1. B2PSb (space group R3m): DD-RSH-CAM calculated widest gap near the Fermi level 0.980 eV, calculated gap between filled and empty levels 0.980 eV
2. rutile O2Ti, Pt_Ti, 1 out of 8: r2SCAN50 calculated widest gap near the Fermi level 6.211 eV, calculated gap between filled and empty levels 6.211 eV [experimental value: undoped O2Ti (rutile, P42/mnm): band gap 3.03 eV]
3. Li3ScB2O6 (space group P21/c), Al substituting for B, 1 in 8: r2SCAN+D3(BJ) calculated widest gap near the Fermi level 5.387 eV, calculated gap between filled and empty levels 5.387 eV
4. tin titanium oxide Sn2TiO4 (space group P4_2/mbc), As_Sn, 1 out of 8: HISS (remark: doubtful) calculated widest gap near the Fermi level 0.648 eV, net spin moment of the cell 1 μB [experimental value: Sn2TiO4 (P42/mbc): optical gap 1.5 eV (roughly, the onset of the photovoltage, at an unstated temperature, by surface photovoltage spectroscopy, on a powder)]